SrPdZnSi2 [I-4m2], substitutional In impurity at the Zn site, 1 out of 5 / PBE / a-axis lattice constant 4.277 Å / c 10.48 Å / average of the 4 shortest interatomic distances from the doping site 2.670 Å / change in average atomic volume 1.869 %
InI [Cmcm] / PBEsol / a-axis lattice constant 4.744 Å / lattice parameter b 12.46 Å / c 4.690 Å / theoretical density 5.791 g cm⁻³ / average distance from each atom to its closest neighbor 3.206 Å / smallest interatomic separation 3.206 Å; vs expt.: a = 4.75, b = 12.76, c = 4.91 Å (diffraction, on the paper's own axes), density 5.32 g/cm³
GaAl2PAs2 [I-4m2] / PBE / a-axis lattice constant 4.005 Å / c 16.95 Å / theoretical density 3.720 g cm⁻³ / average distance from each atom to its closest neighbor 2.440 Å / average distance d_avg from P to the 4 nearest atoms 2.410 Å
Ge-III / PBE / a-axis lattice constant 6.016 Å / c 7.162 Å / theoretical density 5.583 g cm⁻³ / average distance from each atom to its closest neighbor 2.520 Å / minimum interatomic distance excluding H atoms 2.520 Å; vs expt.: a = 5.93, c = 6.98 Å (γ-Ge, tetragonal, decompressed from β-Ge), density 5880 kg/m³, or 5.88 g/cm³ (γ, tP12, metastable, decompressed from high pressure)